Simulation summary

Compound & Space group & Theory & Atomic volume [Å3/atom] & measured \\
\hline
wolframite indium tantalate & - & GGA-PBEsol & 12 & volume 11.98 Å³/atom (diffraction) \\
Bi4PO4Cl & #12 & MACE-MPA-0 (machine-learned potential) & 20 & - \\